Benchmark for kesterite Cu2ZnGeS4

Lattice constant a
- experiment: 5.343 Å (295 K, neutron powder Rietveld refinement)
- experiment: 5.342 Å (X-ray diffraction)
- calculated, optB86b-vdW: 5.324 Å
- calculated, optB88-vdW: 5.36 Å
- calculated, SCAN: 5.295 Å
- calculated, r2SCANh: 5.312 Å
- calculated, PBE: 5.36 Å
- calculated, PBEsol: 5.268 Å
- calculated, HSE06: 5.355 Å
- calculated, LDA: 5.211 Å
- calculated, vdW-DF-cx: 5.295 Å
- calculated, r2SCAN: 5.308 Å
- calculated, PBE+D3: 5.288 Å
- calculated, PBE0: 5.352 Å
- calculated, r2SCAN+rVV10: 5.285 Å
- calculated, AM05: 5.278 Å

Lattice constant c
- experiment: 10.51 Å (X-ray diffraction)
- experiment: 10.511 Å (295 K, neutron powder Rietveld refinement)
- calculated, BEEF-vdW: 10.7 Å
- calculated, PBE: 10.65 Å
- calculated, r2SCAN+D4: 10.48 Å
- calculated, r2SCAN: 10.53 Å
- calculated, LAK: 10.67 Å
- calculated, HSEsol: 10.46 Å
- calculated, HSE06: 10.56 Å
- calculated, HSE06+D3: 10.42 Å
- calculated, PBEsol: 10.48 Å
- calculated, revPBE+D3: 10.45 Å
- calculated, PBE0: 10.55 Å
- calculated, RPBE: 10.77 Å
- calculated, LDA: 10.38 Å
- calculated, B3LYP: 10.71 Å

Band gap
- experiment: 1.85 eV (kesterite, direct)
- experiment: 2.25 eV (single crystal, spectroscopic ellipsometry at room temperature)
- experiment: 2.07 eV (300 K, optical transmission)
- calculated, optB88-vdW+U: 1.25 eV
- calculated, r2SCAN: 1.02 eV
- calculated, r2SCAN+D3(BJ): 1.09 eV
- calculated, MS2: 0.96 eV
- calculated, PBEsol: 0.60 eV
- calculated, LDA: 0.67 eV
- calculated, DD-PBE0+SOC: 1.67 eV
- calculated, HSE06: 1.95 eV
- calculated, HSE06 with spin-orbit coupling: 1.90 eV
- calculated, PBE: 0.48 eV
- calculated, r2SCAN+D3: 1.09 eV
- calculated, r2SCAN+D4: 1.07 eV
- calculated, an optimally tuned hybrid with spin-orbit coupling, on the r2SCAN structure: 2.00 eV
- calculated, PBE0: 2.69 eV